Calculated properties

We ran PBEsol+DMFT on tetragonal FePt3Zn2 in P4/mmm, #123 and found that its theoretical Eg is 0.0 eV.

When tetragonal Ge2Hg2STe3 in P4/mmm, #123 is calculated with LDA, the theoretical Eg is 0.0 eV.

As measured, unstrained BiCrO3 (monoclinic distorted perovskite, C2/c) has a band gap of 1.4 eV (powder, soft X-ray emission and absorption). When cubic BiCrO3 in Pm-3m, #221 (lattice fixed to that of TiBiO3) is calculated with r²SCAN+rVV10, the theoretical Eg is 0.0 eV.

Experimentally, unstrained NbSi2 (phase not stated) has a band gap of 0 eV (metallic, no gap). We ran HSE03 on C11b NbSi2 (sheared by +2.25% between the [100] and [001] axes) and found that its theoretical Eg is 0.0 eV.

We ran WC on monoclinic InN8ScY6 in P2/m, #10 and found that its theoretical Eg is 0.4 eV.

When tetragonal CoIrSi2V2 in P-4m2, #115 (+2% strain along [110], no Poisson relaxation) is calculated with B1WC, the theoretical Eg is 1.1 eV.

We ran AM05 on ScNbCoSi2 in C2/m and found that its theoretical Eg is 0.0 eV.

When hexagonal GaHf4MgN2 in P-6m2, #187 is calculated with PBEsol, the theoretical Eg is 0.0 eV.

We ran OFR2 on rhombohedral AlAsIn5P7 in R3m, #160 ((0001)-plane biaxial strain: -2%) and found that its theoretical Eg is 0.0 eV.

We ran HSE06 on antiperovskite Ca3OSn (external pressure of 1 GPa) and found that its theoretical Eg is 0.4 eV.

We ran r²SCANh on orthorhombic AlCuGaLiSe4 in Aem2, #39 and found that its theoretical Eg is 1.6 eV.

When TiNb2Si2 in P4/mbm (-0.75% biaxial strain in the (001) plane) is calculated with SCAN+rVV10, the theoretical Eg is 0.0 eV.

When cubic HfNi4Ru in F-43m, #216 is calculated with MS1, the theoretical Eg is 0.0 eV.

We ran LDA on a two-dimensional crystal of CdSe2Sn and found that its theoretical Eg is 0.6 eV.

When rhombohedral BrI6Rb in R-3m, #166 (lattice fixed to that of KBrI6) is calculated with DD-RSH-CAM, the theoretical Eg is 2.3 eV.

We ran HSE06 on rhombohedral C3N6Y2 in R-3c, #167 ((0001)-plane biaxial strain: +2.4%) and found that its theoretical Eg is 5.2 eV.